First-principles data

According to LDA, lonsdaleite silicon (+1% uniaxial strain along [1-100], other dimensions held) has a lowest optical phonon at the zone centre (negative if imaginary) of 99.91 cm⁻¹.
At the HSE06@PBE level, RbBiSe2 (rubidium bismuth selenide) (R-3m, rhombohedral) shows a computed smallest direct gap of 2.045 eV.
At the MACE-MPA-0 (machine-learned potential) level, Sn2GeSi (Pm, monoclinic) (-1% uniaxial strain along [001]) shows a volume of 28.1 Å³ per atom.
According to PBE, MgZnO2 (P3m1) (-1% biaxial strain in the (10-10) plane) (remark: doubtful) has a hole mass (harmonic mean over directions) of 0.765 m_e.
According to PBEsol, FeAu7 (I4/mmm) (+2% uniaxial strain along [110], other dimensions held) has a mean distance to the nearest neighbour of 2.862 Å, a shortest distance from Fe to its first shell of neighbours of 2.862 Å and a longest distance from Fe to its first shell of neighbours of 2.891 Å.
According to PET-OMat-S (machine-learned potential), RbMnTe2 (rubidium manganese telluride) (I-4m2, tetragonal) (+3% biaxial strain in the (001) plane) has an energy relative to the unstrained cell of 3.247 meV/atom and a mean in-plane stress, positive in tension of 0.511 GPa.
In experiments on Ba2NiTeO6 (R-3m), the volume is 13.87 Å³/atom (diffraction). According to PBE+U, Ba2NiTeO6 (R-3m) has a volume of 14.4 Å³ per atom.
At the PET-OMat-S (machine-learned potential) level, Y2Sc2Al3N7 (yttrium scandium aluminum nitride) (R-3m, rhombohedral) (+2.4% biaxial strain in the (0001) plane) shows a volume of 11.5 Å³ per atom.
At the LDA level, Ta2O5 (tantalum pentoxide) (I4/mmm, tetragonal) shows an energy relative to the Pmm2 structure of 172.8 meV/atom.
At the PET-OMat-S (machine-learned potential) level, the Ni-Pt-Mn compound Ni3Pt2Mn (P4/mmm, tetragonal) shows a volume of 12.9 Å³ per atom.
In the lab, NiTiO3 (R3c) shows a = 5.039, c = 13.84 Å (film, high-resolution X-ray diffraction). In the lab, unstrained NiTiO3 (R-3) shows a density of 5.08 g/cm³. At the r2SCAN level, NiTiO3 (nickel titanate) (R3c, rhombohedral) (-2% biaxial strain in the (0001) plane) shows a lattice constant a of 4.905 Å, a lattice constant c of 14.11 Å, a density of 5.240 g/cm³, a mean distance to the nearest neighbour of 1.885 Å, a shortest distance from O to its first shell of neighbours of 1.856 Å and a longest distance from O to its first shell of neighbours of 2.119 Å.
According to PBE, ZrTi2Cr2N5 (R3m) (+3% uniaxial strain along [0001]) has a lattice constant a of 3.038 Å, a lattice constant c of 37.22 Å, a density of 6.046 g/cm³, a mean distance to the nearest neighbour of 2.123 Å, a shortest distance from Cr to its first shell of neighbours of 2.089 Å and a longest distance from Cr to its first shell of neighbours of 2.119 Å.
According to WC, BSbO4 (I-4, tetragonal) has a mean electron effective mass of 0.59 electron masses.
At the PBEsol level, TiTa4NbC6 (titanium tantalum niobium carbide) (P3m1, trigonal) (+0.8% uniaxial strain along [0001]) shows a lattice constant a of 3.123 Å, a lattice constant c of 15.42 Å, a density of 11.94 g/cm³, a mean distance to the nearest neighbour of 2.209 Å, a shortest distance from Ta to its first shell of neighbours of 2.207 Å and a longest distance from Ta to its first shell of neighbours of 2.225 Å.
At the r²SCAN+D3(BJ) level, Ga2TeSe (P3m1) shows a mean electron effective mass of 0.14 electron masses.
At the PBEsol level, defect chalcopyrite ZnGa2Se4 (I-4) shows a lowest optical phonon at the zone centre (negative if imaginary) of 77.34 cm⁻¹.